Computed values

Calculations on LuScS2O6ClF in Pm with DFT-PBEsol yield a heat of formation of -2.33 eV per atom.
With DFT-r2SCAN, we obtain for the tantalum titanium nitride Ta2TiN3 in Amm2, No. 38 a density of states N(E) averaged over approximately EF ± 0.2 eV of 0.492 states/eV per atom, a Drude plasma energy ħω_p averaged over directions of 3.269 eV and a direction-averaged ρλ of 14.34 10⁻¹⁶ Ω m².
Calculations on In2Ga2AlSb5 in I-4m2 with PET-OMAD-S (machine-learned potential) yield an average volume per atom of 31.0 Å³ per atom.
With GW (G0W0 from HSE06), we obtain for NaLiTeO4 in I-4 (+0.8% uniaxial strain along [110]) a calculated minimum direct band gap of 7.119 eV.
Calculations on CuAl4 in I4/mmm with PET-OMAD-S (machine-learned potential) yield a heat of formation of -0.07 eV per atom.
With MS0, we obtain for Mg3Y3Zn2Al intermetallic in P-62m, No. 189 an average volume per atom of 23.1 Å³ per atom.
Calculations on alpha-O2Pt in P63mc, No. 186 with B3LYP yield a calculated minimum direct band gap of 3.882 eV.
Calculations on Nb5Cu intermetallic in P4/mmm, No. 123 with DFT (LDA) yield a density of states N(E) averaged over approximately EF ± 0.2 eV of 0.963 states/eV per atom.
Calculations on AsO6SbSc2 in R3m, No. 160 (+1.6% isotropic strain within the (10-10) plane) with HSE06+BSE yield an Eb^exc of the direct-exciton ground state of 0.634 eV, an energy of the lowest optically active exciton of 4.682 eV and a RI at 589 nm (incl. excitons) of 2.185.
With PET-MAD-S 1.6+D3(BJ) (machine-learned potential), we obtain for CIN in R3m, No. 160 (under 2 GPa) (remark: without LO-TO splitting) a highest Γ-point phonon frequency of 2154 1/cm. Experimentally, CIN (R3m) at ambient pressure has a highest zone-centre phonon of 2172 cm⁻¹ (78 K, Raman).
With PET-MAD-S 1.6 (machine-learned potential), we obtain for BaLaIr in P3m1 a polycrystalline shear modulus in the Voigt-Reuss-Hill approximation of 12.86 GPa, a Young's modulus (Voigt–Reuss–Hill average) of 33.68 GPa, a single-crystal elastic constant C11 of 50.33 GPa, a single-crystal elastic constant C12 of 26.28 GPa, a single-crystal elastic constant C13 of 15.47 GPa and a single-crystal elastic constant C33 of 50.89 GPa.
With DFT-PBEsol, we obtain for the magnesium copper aluminum selenide Mg2CuAlSe4 in I-42m, No. 121 (remark: without LO-TO splitting) a highest Γ-point phonon frequency of 343 1/cm.
With DFT-HSE06, we obtain for Ag2CdSiSe4 in I-42m a heat of formation of -0.47 eV per atom.
With SevenNet-l3i5 (machine-learned potential), we obtain for CN3Nb4 in Amm2, No. 38 (remark: without LO-TO splitting) a highest Γ-point phonon frequency of 640 1/cm.
With Stillinger-Weber (force field), we obtain for SSe3TeZn5 in R3m, No. 160 an incompressibility of 81 GPa.
Calculations on the scandium gold oxide ScAuO2 in P63/mmc, No. 194 (+0.5% isotropic strain within the (0001) plane) with DFT-PBEsol yield a unit-cell edge length a of 3.229 Å, a c of 12.09 Å, a mass density of 8.333 g cm⁻³, a mean distance to the closest neighbouring atom of 2.053 Å, a shortest bond length from Au to its first coordination sphere of 2.034 Å and a longest Au–X distance (X = first-shell neighbor) of 2.034 Å.